First-principles data

With WC, we obtain for La3Hg2 (I4/mmm) a computed band gap of 0.00 eV.
With DFT-r2SCAN, we obtain for orthorhombic V5Pd intermetallic (Cmmm, #65) (on the lattice of Nb5Pd) (remark: doubtful) a computed band gap of 0.00 eV.
Experiment gives unstrained WSe2 (2H, P63/mmc) a band gap of 1.2 eV. Calculations on 2H-tungsten diselenide (+3.6% shear strain between [11-20] and [1-100]) with HISS yield a computed band gap of 1.59 eV.
Calculations on hexagonal Mg2RhAl3 intermetallic (P6_3/mmc, #194) with r2SCAN+rVV10 yield a computed band gap of 0.00 eV.
Calculations on rhombohedral CaCd3ZnTe5 (calcium cadmium zinc telluride) (R3m, #160) with r2SCAN0 yield a computed band gap of 2.69 eV.
With DFT-r2SCAN, we obtain for Hg3ZnSe4 (R3m) (-1% biaxial strain in the (11-20) plane) a computed band gap of 0.00 eV.
Calculations on Cd5HgTe6 (P31m) with DFT-PBEsol yield a computed band gap of 0.42 eV.
With DFT-HSE06, we obtain for monoclinic TaTi3C2 (tantalum titanium carbide) (Pm, #6) (on the lattice of HfTi3C2) a computed band gap of 0.00 eV.